First-principles data

The (010) surface of Zr2CoSi [Pmc21] (10.6 Å film) was studied in optB88-vdW, where its computed band gap equals 0.00 eV. Ag3Na9Sb4O16 [P2, No. 3] was studied in GW (G0W0@r²SCAN), where its computed band gap equals 2.47 eV. Within HISS, the (100) surface of Ag5Al6 [C2/m] (9.3 Å film) is found to have a computed band gap of 0.00 eV. NiSrBaSbO6 [F-43m, No. 216] was studied in SCAN, where its computed band gap equals 0.00 eV. In the lab, GaAgO2 (R-3m) shows a band gap of 2.5 eV (3-layer polytype, powder, diffuse reflectance). α-GaAgO2 was studied in HSE, where its computed band gap equals 2.03 eV. Experimentally, bulk TaSi2 (P6422) has a band gap of 0 eV (a metal, no gap). Within HSE, C40 TaSi2(11-20) surface (5.6 Å thick) is found to have a computed band gap of 0.00 eV. CaMgO2 [Pmmn, No. 59] was studied in LDA, where its computed band gap equals 4.28 eV. Within HSE, Hf3P(100) surface [I-4, No. 82] (10.6 Å thick) is found to have a computed band gap of 0.00 eV.